Calculated properties

Cu2AlFeS4 in I-4; N12-SX; magnetization M 0.6 μB/atom
Ag2B in P63/mmc; PET-OMat-S (machine-learned potential); ΔHf 0.7 eV atom⁻¹
triclinic Nb₂LuYO₈ in P-1, m/n superlattice, m = 2, n = 2; DFT-HSE06; cell volume per atom 12 Å^3/atom
monoclinic SnMgSbAs in Cc; DFT-PBEsol (remark: doubtful: the gap is so narrow that the bands may be inverted); electron band mass 0.04 m₀
Au in P6/mmm; PET-OMat-S (machine-learned potential); cell volume per atom 19 Å^3/atom; vs observed: Au (Fm-3m): volume = 16.88 Å³/atom (293 K, diffraction)
rhombohedral CaAsH in R3m; r²SCANh; theoretical VBM–CBM gap 1.3 eV
monoclinic Fe₇Hf₂ in C2/m; PET-OMat-S (machine-learned potential); ΔHf -0.2 eV atom⁻¹
orthorhombic ZnCoFeSi in Pmma, m/n superlattice, m = 2, n = 2; DFT-PBEsol; Co–neighbour distance averaged over the 13 closest atoms 2.532 Å
beta-Cu₃Ti; PBEsol+DMFT; long-time d-shell moment in the paramagnet (maximum over sites) 0.227 μ_B; maximum instantaneous local moment of a d shell 1.688 μ_B; quasiparticle mass enhancement 1.174
hexagonal PbZr₃ in P6₃/mmc; DFT-r2SCAN; DOS near EF (about ±0.4 eV) 0.921 states/eV per atom
hexagonal Ni₃RuFeCa in P6/mmm, m/n superlattice, m = 2, n = 2; DFT-r2SCAN; cell volume per atom 15 Å^3/atom
orthorhombic ZnIr₂YLa in Pmmn, m/n superlattice, m = 2, n = 2; SevenNet-0 (machine-learned potential); ΔHf -0.7 eV atom⁻¹
Ba2Co3Rh3Pb4 in P6/mmm, 1 + 1 superlattice; DFT-HSE06 (remark: doubtful); cell volume per atom 23 Å^3/atom
NiO2, sheet, two layers, turned 180°, O over O; rVV10; interlayer binding energy Eb of the two sheets 0.276 J/m²
orthorhombic IrBaS₂ in Cmcm; DFT (LDA) (remark: doubtful: it includes the strain energy of another functional's geometry); ΔHf -1.2 eV atom⁻¹
cubic Ir₃Cr in Pm-3m; optPBE-vdW; ΔHf -0.2 eV atom⁻¹
orthorhombic SnPt₅ in Cmmm; DFT-PBEsol; DOS near EF (about ±0.4 eV) 0.794 states/eV per atom
rhombohedral RhNiAu₂O₄ in R-3m, m/n superlattice, m = 1, n = 1; r²SCAN-L; magnetization M 0.1 μB/atom
tetragonal Ag₂Mg₂AsP in P4mm, m/n superlattice, m = 1, n = 1; mTASK; electron band mass 0.06 m₀
monoclinic NbHfMgC in P2/m, m/n superlattice, m = 1, n = 1; PET-MAD-S 1.6 (machine-learned potential); cell volume per atom 17 Å^3/atom
orthorhombic Pd₃Mg in Pmmn; MGGAC; theoretical VBM–CBM gap 0.0 eV
tetragonal Am₂O₂BrCl in P4mm, m/n superlattice, m = 1, n = 1; DFT-PBEsol; largest atomic spin magnetic moment 6.024 μ_B
Ti3Pb in Pm-3n; MACE-MPA-0 (machine-learned potential); ΔHf -0.1 eV atom⁻¹
tetragonal YCaSeS in P4/mmm, m/n superlattice, m = 3, n = 3; DFT-r2SCAN; DOS near EF (about ±0.4 eV) 0.303 states/eV per atom